PET-OMat-S (machine-learned potential) predicts that Ru4IrNi3 (space group Fmm2) (-1% biaxial strain in the (010) plane) has an average volume per atom of 13 Å3/atom. PET-MAD-S 1.6 (machine-learned potential) predicts that TaNbN2 (space group Pmmn) (at 10 GPa) has an average volume per atom of 10 Å3/atom. Experimentally, RuAl (Pm-3m) has a volume of 13.39 Å³/atom (diffraction). r2SCAN gives B2 RuAl (space group Pm-3m) an average volume per atom of 13 Å3/atom. LDA predicts that Na2TiMoO6 (space group No. 146) (under biaxial strain of +3% in the (0001) plane) has an average volume per atom of 11 Å3/atom. Measurements on unstrained BaTiO3 (Pm-3m) find a volume of 13.61 Å³/atom (diffraction). PBE predicts that cubic BaTiO$_3$ (space group Pm-3m) (+1.5% biaxial strain in the (110) plane) has an average volume per atom of 13 Å3/atom. LDA gives TlInClBr (space group P4mm) (-1% uniaxial strain along [001]) an average volume per atom of 27 Å3/atom. PBE+U gives trigonal Li$_3$AgMn$_2$F$_{12}$ (space group P-3) an average volume per atom of 12 Å3/atom. PBE predicts that In5GaAs6 (space group Cm) has an average volume per atom of 29 Å3/atom. SevenNet-l3i5+D3(BJ) (machine-learned potential) gives ZrGe2SiO8 (space group Cmm2) an average volume per atom of 10 Å3/atom. PET-OMAD-S (machine-learned potential) gives rhombohedral Hf$_4$C$_3$N (space group R-3m) (+0.5% biaxial strain in the (0001) plane) an average volume per atom of 12 Å3/atom. Tersoff (force field) predicts that Ge9Si (space group R3m) (+1.5% biaxial strain in the (10-10) plane) has an average volume per atom of 23 Å3/atom. Measurements on unstrained NaBr (Fm-3m) find a volume of 26.65 Å³/atom (305 K, diffraction). AM05 gives B1 NaBr (-2.4% biaxial strain in the (001) plane) an average volume per atom of 26 Å3/atom. In the lab, Si3N4 (P63/m) shows a volume of 10.39 Å³/atom (150 K, diffraction). SevenNet-l3i5+D3(BJ) (machine-learned potential) predicts that beta-Si$_3$N$_4$ (started as P63) has an average volume per atom of 10 Å3/atom. GFN1-xTB (tight binding) gives B4P2AsSb (space group Pmm2) (-1% uniaxial strain along [001]) an average volume per atom of 13 Å3/atom. PET-OMat-S (machine-learned potential) predicts that trigonal HfZrSi$_4$N$_6$ (space group P3m1) has an average volume per atom of 11 Å3/atom. In the lab, Ti2Ni (Fd-3m) shows a volume of 14.94 Å³/atom (diffraction). PET-MAD-S 1.6 (machine-learned potential) predicts that cubic Ti$_2$Ni (space group Fd-3m) has an average volume per atom of 15 Å3/atom. PBE predicts that hexagonal Cd$_2$SeTe (space group P-6m2) (at 4.5 GPa) has an average volume per atom of 25 Å3/atom. PBE gives TaZn2 (space group Fd-3m) (+0.5% uniaxial strain along [111]) an average volume per atom of 15 Å3/atom. GFN1-xTB (tight binding) gives Ge3C (space group C2/m) an average volume per atom of 18 Å3/atom. PBEsol predicts that monoclinic Hf$_3$Ti$_2$MoN$_6$ (space group Pm) (-2.4% biaxial strain in the (010) plane) has an average volume per atom of 10 Å3/atom. When K2CuF4 (I4/mmm) is measured, the volume is 15.64 Å³/atom (diffraction). CHGNet 0.3.0 (machine-learned potential) gives K2CuF4 (space group P21/c) an average volume per atom of 17 Å3/atom. vdW-DF-C09 predicts that Ga2CuIn (space group P4/mmm) has an average volume per atom of 18 Å3/atom. Experimentally, KAlF4 (P4/mbm) has a volume of 13.06 Å³/atom (diffraction). PBEsol predicts that tetragonal KAlF$_4$ (space group I-4m2) has an average volume per atom of 15 Å3/atom. rVV10 gives hexagonal TlGaSSe (space group P-6m2) an average volume per atom of 27 Å3/atom. PBE predicts that ScNbO4 (space group Cmmm) has an average volume per atom of 12 Å3/atom. MACE-MPA-0 (machine-learned potential) predicts that rhombohedral AgAl (space group R-3m) has an average volume per atom of 17 Å3/atom. PET-OMat-S (machine-learned potential) gives trigonal Zr$_{10}$Al$_7$ (space group P-31m) an average volume per atom of 21 Å3/atom. In experiments on unstrained Li7Pb2 (P-3m1), the volume is 18.66 Å³/atom (diffraction). PET-OMat-S (machine-learned potential) predicts that orthorhombic Li$_7$Pb$_2$ (space group Cmmm) (-0.75% uniaxial strain along [100]) has an average volume per atom of 19 Å3/atom. PBE predicts that cubic Cs$_2$LiBiCl$_6$ (space group Fm-3m) (at 4 GPa) has an average volume per atom of 27 Å3/atom. Experimentally, unstrained WO2 (P21/c) has a volume of 11.09 Å³/atom (diffraction). PET-MAD-S 1.6 (machine-learned potential) gives rutile WO$_2$ (space group P4$_2$/mnm) (+0.8% biaxial strain in the (001) plane) an average volume per atom of 11 Å3/atom. PBE predicts that trigonal LiPbLaHf$_3$O$_9$ (space group P3m1) has an average volume per atom of 14 Å3/atom. r2SCAN predicts that triclinic Zr$_7$N$_4$O$_8$ (space group P-1) has an average volume per atom of 12 Å3/atom.